Computed values

| Formula | Symmetry | System | Theory | Remark | Result | measured |
|---|---|---|---|---|---|---|
| intermetallic CrAl | Pnma | neutral Cr vacancy (V<sub>Cr</sub>) (next to 8 Al and 6 Cr), 32-atom cell, Al-rich | BLYP | doubtful: it includes the strain energy of another functional's geometry | formation energy 0.19 eV | - |
| Zr4S7Se | Cm | sheet, 1 layer | HSE06+D3 | - | cleaving energy 0.23 J/m^2 | - |
| Mo<sub>3</sub>Se<sub>3</sub>I | R-3 | neutral Mo vacancy (V<sub>Mo</sub>), 28-atom cell, from the pure elements | PET-OMat-S (machine-learned potential) | - | formation energy 2.11 eV | - |
| CoNiSi4 | Pmmn | (100) surface, 5.6 Å film | DFT (PBEsol) | doubtful | near-Fermi-level density of states (DOS, window half-width ≈ 0.2 eV) 0.493 states/eV per atom | - |
| intermetallic Pd<sub>3</sub>Au<sub>4</sub>Bi | I4/mmm | - | HSE06 hybrid DFT | - | near-Fermi-level density of states (DOS, window half-width ≈ 0.4 eV) 0.308 states/eV per atom | - |
| intermetallic YCu<sub>4</sub>Zn<sub>2</sub> | I4/mmm | (101) facet, 3.9 Å film | HISS | doubtful: it includes the strain energy of another functional's geometry | surface energy σ 1.45 J/m^2 | - |
| CaGa<sub>2</sub>As<sub>2</sub>O<sub>7</sub> | R32 | - | LMBJ | - | average electron effective mass 1.71 m0 | - |
| delafossite ScCuO2 | R-3m | Ge substituting for Cu, 1 in 7 | HSE06 hybrid DFT | doubtful: a missing or small moment may come from starting with too little spin, or none | calculated largest spacing between adjacent energy levels near the Fermi level 1.925 eV; calculated E<sub>LUMO</sub> − E<sub>HOMO</sub> 0.000 eV | undoped ScCuO2 (3-layer polytype, R-3m): optical gap = 3.88 eV (powder, UV-vis absorption spectra) |
| Mn<sub>3</sub>Fe<sub>2</sub>Si<sub>3</sub> (manganese iron silicide) | P6<sub>3</sub>/mcm | - | SCAN+rVV10 | - | near-Fermi-level density of states (DOS, window half-width ≈ 0.4 eV) 0.543 states/eV per atom; spin polarization ratio near the Fermi energy -37.81 %; maximum local spin moment 2.946 μB | - |
| Pb<sub>2</sub>RuBiO<sub>6</sub> (lead ruthenium bismuth oxide) | - | film, in (001) orientation,, about 8 Å thick (on the ordered crystal's own axes), with Sr for the outermost Pb | HSE06 hybrid DFT | - | CBM depth below vacuum 2.17 eV | - |
| Sc4As3Te | P63/mmc | Ni substituting for As (site 1 of 2), 1 in 18 | r2SCAN meta-GGA | - | near-Fermi-level density of states (DOS, window half-width ≈ 0.4 eV) 0.369 states/eV per atom | - |
| Ti8AlGa5 | C2/m | - | vdW-DF2 | - | calculated band gap 0.00 eV | - |